| Compound | Space group | experimental value | Theory | Volume [Å³/atom] |
|---|---|---|---|---|
| CsRbK2Pt2Te4 | C2 | - | r2SCAN | 35 |
| Y2Zr2N3 | C2/m | - | r2SCAN | 15 |
| LiGaSi2O6 | C2/c | volume = 10.13 Å³/atom (323 K, diffraction) | HSE06 | 10 |
| In3BiS2SeTe3 | Imm2 | - | PBEsol | 27 |
| W4Pt4AgAu3 | I4mm | - | r2SCAN | 16 |
| HgB2SnO6 | R-3 | - | HSEsol | 11 |
| Pt3In | I4/mmm | Pt3In (Pm-3m): volume = 15.86 Å³/atom (diffraction) | LDA | 16 |
| AgAuIn2Te8 | P-1 | - | PBEsol | 28 |
| LaGaSbBi | C2221 | - | PBEsol | 28 |
| BaBi3 | C2/m | - | PBEsol | 36 |
| Gd2OS2 | P21/c | volume = 19.89 Å³/atom (293 K, diffraction) | PET-OMat-S+D3(BJ) (machine-learned potential) | 19 |
| Ba3CaTe4 | Cmmm | - | PET-MAD-S 1.6 (machine-learned potential) | 41 |